compound & symmetry & case & theory & remark & result & expt. \\
\hline
Ni2InGe & Fm-3m & - & r2SCAN meta-GGA & - & theoretical band gap E$_{g}$ 0.0 eV & - \\
Zr$_{5}$C$_{2}$N$_{3}$ & C2/m, #12 & - & r2SCAN meta-GGA & - & cell volume per atom 12 Å3/atom & - \\
HfWVC$_{2}$ & R3m, #160 & - & PET-OMat-S (machine-learned potential) & - & ΔH$_{f}$ -0.5 eV atom⁻¹ & - \\
MoAl$_{2}$ & I4$_{1}$/amd, #141 & 4 GPa & EAM (force field) & doubtful: it relaxed to a cell whose proportions differ from the given one's by over 8% & cell volume per atom 16 Å3/atom & - \\
SnHfO4 & Pmn21 & - & HSE06@PBE & - & theoretical band gap E$_{g}$ 4.1 eV & - \\
tavorite FeSO$_{4}$F & C2/c, #15 & - & PBE+U & - & magnetic moment per atom 0.0 μB per atom & - \\
Ag2CuSn & P3m1 & at 8 GPa & GGA-PBEsol & - & density of electronic states g(E) within roughly 0.4 eV on either side of the Fermi level 0.326 states/eV per atom & - \\
MgGeN$_{2}$ & R3m, #160 & - & PBE+D3(BJ) & doubtful: the gap is so narrow that the bands may be inverted & hole effective mass (harmonic mean over directions) 0.354 m0 & - \\
BaCd$_{2}$P$_{2}$ & P$\bar{3}$m1, #164 & under biaxial strain of -0.5% in the (11$\bar{2}$0) plane & GGA-PBE & - & lowest zone-centre optic mode frequency (negative when imaginary) 67.83 1/cm & - \\
MgCu2O4 & Fd-3m & - & DFT-LDA & doubtful & energy difference ΔE with respect to the I41/a phase 145.9 meV atom⁻¹ & - \\
Cu$_{2}$In$_{2}$S$_{3}$Se & C2, #5 & - & GGA-PBEsol & without LO-TO splitting & highest Γ-point phonon frequency 312 1/cm & - \\
ScZnAlC$_{2}$ & P$\bar{4}$m2, #115 & 3 GPa & PBE0 & - & theoretical band gap E$_{g}$ 2.2 eV & - \\
HfNbO4 & Pmmn & at 8 GPa & GGA-PBEsol & - & cell volume per atom 10 Å3/atom & - \\
RuPd2NiGe2 & P-4m2 & +0.5% biaxial strain in the (001) plane & r2SCAN meta-GGA & - & density of electronic states g(E) within roughly 0.2 eV on either side of the Fermi level 0.701 states/eV per atom; E$_{strain}$ 0.327 meV atom⁻¹; average in-plane normal stress (+ tensile, − compressive) 0.814 GPa & - \\
TaW2N3 & P-62c & -1.2% biaxial strain in the (0001) plane & GGA-PBE & - & density of electronic states g(E) within roughly 0.4 eV on either side of the Fermi level 0.444 states/eV per atom; E$_{strain}$ 7.309 meV atom⁻¹; average in-plane normal stress (+ tensile, − compressive) -9.316 GPa & - \\
Ni$_{3}$Fe & C2/m, #12 & under biaxial strain of +0.5% in the (001) plane & GGA-PBE & - & magnetic moment per atom 1.1 μB per atom & unstrained Ni3Fe (Pm-3m): saturation moment per atom 1.183 μB (magnetic induction) \\
ordered W$_{0.5}$Mo$_{0.5}$Te$_{2}$ & - & nanosheet & GGA-PBEsol & - & a-axis length 3.494 angstrom; b lattice parameter 6.052 angstrom; average nearest-neighbor distance 2.708 angstrom; thickness excluding van der Waals radii 3.618 angstrom & - \\
NbN & P6$_{3}$mc, #186 & - & PET-OMat-S (machine-learned potential) & - & cell volume per atom 13 Å3/atom & NbN (Fm-3m): volume 10.57 Å³/atom (diffraction) \\
Cu3In & P-3m1 & - & PW91 & - & ⟨v$_{F}$⟩ 8.583 10⁵ m/s & - \\
Pb6Zn2S3Se5 & Pm & - & PET-OMAD-S (machine-learned potential) & without LO-TO splitting & highest Γ-point phonon frequency 317 1/cm & - \\
Ca$_{3}$CdO$_{4}$ & Cmmm, #65 & -1.5% uniaxial strain parallel to [100] & HSE06@PBE & - & theoretical band gap E$_{g}$ 4.3 eV & - \\
InGaPAs & R3m, #160 & under biaxial strain of +1.5% in the (0001) plane & RPBE & - & E$_{strain}$ 4.149 meV atom⁻¹; average in-plane normal stress (+ tensile, − compressive) 1.778 GPa & - \\
LaYLu$_{2}$O$_{6}$ & Pm, #6 & - & GGA-PBE & - & theoretical minimum vertical band gap 3.537 eV & - \\
Pb$_{2}$CGe & R3m, #160 & - & GGA-PBEsol & - & density of electronic states g(E) within roughly 0.2 eV on either side of the Fermi level 0.254 states/eV per atom; ⟨v$_{F}$⟩ 5.690 10⁵ m/s & - \\